Calculated properties

crystal  space group  case  functional  calculated band gap [eV]  observed
SrAl2Se4  I422  -  hybrid DFT (HSE06)  4.03  -
Pt7Pd  Fm-3m  -  WC  0.00  -
FrCu3S2  P-3m1  -  PBEsol0  3.36  -
CaMgAg4Se8  I-4  -  TM  0.00  -
BaAg2SnS4  I222  -3.6% [010] uniaxial strain, lateral dimensions fixed  DFT (PBEsol)  0.20  unstrained BaAg2SnS4 (orthorhombic, I222): band gap 1.77 eV (single crystal)
ordered HgSe0.25Te0.75  Pmm2  -  DFT (PBEsol)  0.00  -
BaMgCu2Al2  P-3m1  -  DFT (r2SCAN)  0.00  -
CaHfF6  C2/m  -  DFT (r2SCAN)  8.25  -
CdPb2Se3  P-3m1  constrained to the MgPb2Se3 lattice  HISS+SOC  0.71  -
α-bismuth telluride  -  -3.6% [1-100] uniaxial strain, lateral dimensions fixed  HISS  0.86  unstrained Bi2Te3 (R-3m): band gap 0.15 eV (0 K)
tetragonal rutile tin dioxide  -  -  DFT (PBEsol)  0.92  band gap 3.5 eV (approximate)
KSbS2  C2/c  -  B1WC  2.40  band gap 1.67 eV (polycrystal, 300 K, database entry flagged as not calculated)
Mg2Cd2HgTe5  Imm2  -1.6% biaxial strain in the (100) plane  DFT (LDA)  0.81  -
LaSi3  Pmmn  -  HSE12s  0.00  -
Li6AsO5I  F-43m  -  vdW-DF2  2.79  -
Sb3AsO4F4  P1  -  r²SCAN+D3(BJ)-ATM  4.03  -